Calculated properties

Calculations on ZnHfN2 (space group P3m1) (+1.5% uniaxial strain along [0001]) with rMS-RPBEl yield a theoretical E_gap of 2.4 eV. With r2SCAN, we obtain for tetragonal CaCuNP (space group No. 129) a crystallographic density Dx of 4.330 g/cm³, a mean nearest-neighbour (NN) spacing of 1.983 Å, an a of 3.719 Å, a unit cell dimension c of 8.240 Å and an average distance from the Cu site to its 4 nearest neighbors of 2.296 Å. Calculations on hexagonal GeSn (space group No. 187) with HSE06 yield a DOS within ~0.2 eV of EF of 0.010 states/eV per atom. Calculations on K3In2I5 (space group I4/mmm) with r2SCAN (remark: without LO-TO splitting) yield a highest Γ-point phonon frequency of 119 cm^-1. Calculations on LaVO4 (space group Pban) with PBEsol yield an atomic volume of 13 Å^3/atom. In the lab, LaVO4 (P21/c) shows a volume of 13.91 Å³/atom (diffraction). Calculations on monoclinic In4KRbTe4Tl2 (space group No. 12) with SevenNet-l3i5 (machine-learned potential) yield an incompressibility of 15 GPa. Calculations on Pb2ZnSnSe4 (space group P2/m) (on the lattice of Pb2CdSnSe4) with r2SCAN yield a mean nearest-neighbour (NN) spacing of 2.922 Å and an average distance from the Zn site to its 6 nearest neighbors of 2.840 Å. Calculations on rhombohedral RbNaBr2 (rubidium sodium bromide) (space group No. 166) with LDA yield a mh* (harmonic average over directions) of 1.018 m_0, a VRH shear modulus G of 10.04 GPa, a modulus of elasticity (Hill average) of 26.09 GPa, a single-crystal elastic constant C11 of 31.58 GPa and a single-crystal elastic constant C12 of 13.29 GPa.